formula	space group	case	method	result	measured
Ta₂O₅	Cmmm	+3% uniaxial strain along [001], other dimensions held	LDA	computed min. direct gap 2.390 eV	unstrained Ta2O5 (Amm2): band gap 4.0 eV (powder, diffuse reflectance)
zinc-blende GaAs	-	-	GFN1-xTB (tight binding)	Hill-averaged shear modulus GH 28.90 GPa; Hill-averaged Young's modulus 73.97 GPa; C11 83.31 GPa; C12 42.30 GPa; C44 36.37 GPa; ν (Hill average) 0.280	shear modulus 48.8 GPa (zincblende, isotropic polycrystal average), Young's modulus 117 GPa, C11 118.77 GPa (β-ZnS type, single crystal, 298 K), C12 53 GPa, C44 59.44 GPa (single crystal, 300 K), Poisson's ratio 0.29 (sphalerite)
YScV2O6	P-3m1	spins alternating (0001) planes	PBE	density of states within about 0.2 eV of the Fermi energy 0.301 states/eV per atom; maximum site-projected spin moment 1.478 Bohr magnetons; relative energy vs. FM start -1.78 meV per V atom	-
alumotantite (AlTaO₄)	-	-	MACE-MPA-0 (machine-learned potential)	softest optical mode frequency at q = 0 (negative if unstable) 82.33 cm^-1	-